DFT results

| Crystal | Space group | Case | Method | Volume [Å³/atom] | experiment |
|---|---|---|---|---|---|
| silver gallium ditelluride | I-42d, No. 122 | - | r2SCAN+rVV10 | 30.1 | volume = 29.51 Å³/atom (diffraction) |
| Ta37Se30 | Pm, No. 6 | spin-unpolarized | r2SCAN+rVV10 | 20.2 | - |
| InGaI3 | P21/m | - | r2SCAN+rVV10 | 38.5 | - |
| BaUO4 | Pbcm | - | r2SCANh | 16.1 | - |
| Cu19Sn20I | R-3m | - | r2SCAN+rVV10 | 19.1 | - |
| thortveitite-type In2Ge2O7 | C2/m | - | r2SCAN | 13.0 | volume = 12.54 Å³/atom (diffraction) |
| Cu16ZnGa6ZrB8S32 | I-4, No. 82 | - | r2SCANh | 16.4 | - |
| Lu2Hf3 | Cmme, No. 67 | - | r2SCAN | 25.5 | - |
| Ba16Ga6O | C2, No. 5 | - | r2SCAN | 42.4 | - |
| Bi6TaO12 | R-3, No. 148 | - | r2SCAN | 15.3 | - |
| SrZn12 | I4/mmm, No. 139 | - | r2SCAN | 15.9 | - |
| LiZn3InS5 | P1, No. 1 | - | r2SCAN | 20.8 | - |
| Ti2Cr7FeAs6S2 | P-1, No. 2 | - | PBEsol | 14.0 | - |
| LiSrCaMg2AlN4 | C2/m, No. 12 | - | r2SCAN | 12.8 | - |
| CeZr2N4 | Cmcm, No. 63 | - | r2SCAN | 13.2 | - |
| OsPt3Sb3As3Te2 | P21, No. 4 | - | r2SCAN+rVV10 | 20.8 | - |